A15 V3Sb (Pm-3n): theory against experiment

Volume
- calculated, DFT-HSE06: 14.49 Å³/atom
- calculated, DFT-PBEsol: 14.45 Å³/atom
- calculated, MS1: 14.81 Å³/atom
- calculated, r2SCAN+SOC: 14.75 Å³/atom
- calculated, DFT (LDA): 14.05 Å³/atom
- calculated, HISS: 14.29 Å³/atom
- calculated, PW91: 15.04 Å³/atom
- calculated, GAM: 14.55 Å³/atom
- calculated, LAK: 15.33 Å³/atom
- calculated, SevenNet-0 (machine-learned potential): 14.96 Å³/atom
- calculated, HSE12s: 14.38 Å³/atom
- calculated, DFT-r2SCAN: 14.75 Å³/atom
- calculated, rSCAN: 14.72 Å³/atom
- calculated, DFT-PBE: 15 Å³/atom
- lab: 15.07 Å³/atom (diffraction)
- lab: 14.71 Å³/atom (diffraction)

Lattice constant a
- calculated, DFT-r2SCAN: 4.905 Å
- calculated, DFT-PBEsol: 4.871 Å
- calculated, DFT-PBE: 4.932 Å
- lab: 4.94 Å (A15)
- lab: 4.941 Å (A15)
- lab: 4.9 Å (diffraction)

Superconducting temperature
- calculated, r2SCAN, by Allen and Dynes formula: 1.5 K
- calculated, r2SCAN, by McMillan's formula: 1.5 K
- calculated, PBEsol + spin-orbit coupling, by Allen and Dynes formula: 0.25 K
- calculated, PBEsol + spin-orbit coupling, by McMillan's formula: 0.25 K
- calculated, DFT-r2SCAN: 1.3 K
- calculated, PBEsol + spin-orbit coupling: 0.2 K
- lab: 0.8 K

Band gap
- calculated, LAK: 0.00 eV
- calculated, WC: 0.00 eV
- calculated, rev-vdW-DF2: 0.00 eV
- calculated, MS1: 0.00 eV
- calculated, PW91: 0.00 eV
- calculated, AM05: 0.00 eV
- calculated, DFT-PBE: 0.00 eV
- calculated, DFT-r2SCAN: 0.00 eV
- calculated, DFT-PBEsol: 0.00 eV
- calculated, DFT (LDA): 0.00 eV
- calculated, rVV10: 0.00 eV
- calculated, r2SCAN+SOC: 0.00 eV
- calculated, optB88-vdW: 0.00 eV
- calculated, DFT-HSE06: 0.00 eV
- lab: 0 eV (A15, a metal, no gap)